BaSb (space group P-6m2) | r2SCAN+D3(BJ) | cell volume per atom: 42.9 A^3/atom
Ca₃Al₂As₄ (space group C2/c), +2.4% isotropic strain within the (010) plane | r2SCAN | cell volume per atom: 25.1 A^3/atom
3R-MoSe₂, -2% axial strain in the [112̄0] direction | rVV10 | cell volume per atom: 21.1 A^3/atom
MgZn₃Se₄ (space group P4̄3m) | PBEsol | cell volume per atom: 23.3 A^3/atom
MgZn₂O₃ (space group I4/mmm), +0.8% isotropic strain within the (001) plane | PBEsol | cell volume per atom: 9.7 A^3/atom
Cd₃HgSTe₃ (space group Pm), at 6 GPa | PET-OMat-S (machine-learned potential) | cell volume per atom: 29.9 A^3/atom
wurtzite CdS (space group P63mc), -2.25% uniaxial strain along [1-100] | HISS+SOC | cell volume per atom: 24.9 A^3/atom; vs experiment: unstrained CdS (P63mc): volume 25.12 Å³/atom (diffraction)
InAl₅AsSb₅ (space group P3m1), +1.5% isotropic strain within the (112̄0) plane | PET-MAD-S 1.6 (machine-learned potential) | cell volume per atom: 29.9 A^3/atom
rock-salt NaBr (space group Fm-3m) | LDA | cell volume per atom: 24.3 A^3/atom; vs experiment: volume 26.65 Å³/atom (305 K, diffraction)
Sn3Ge2CPb2 (space group R3m) | PET-MAD-S 1.6 (machine-learned potential) | cell volume per atom: 29.0 A^3/atom
La4Sc (space group R-3m), at 0.5 GPa | HSE06 | cell volume per atom: 35.0 A^3/atom
MoRhNi (space group P6₃/mmc) | HSE06 (remark: doubtful) | cell volume per atom: 13.2 A^3/atom
Al₇P₂As₃Sb₂ (space group R3m) | PET-OMAD-S+D3(BJ) (machine-learned potential) | cell volume per atom: 23.1 A^3/atom
Ta5V (space group Cmmm) | r2SCAN | cell volume per atom: 17.3 A^3/atom
Sc2ZrIn (space group P4/mmm) | HSE06 | cell volume per atom: 23.2 A^3/atom
NiPtPd₈Bi₂ (space group C2/m) | r2SCAN | cell volume per atom: 16.1 A^3/atom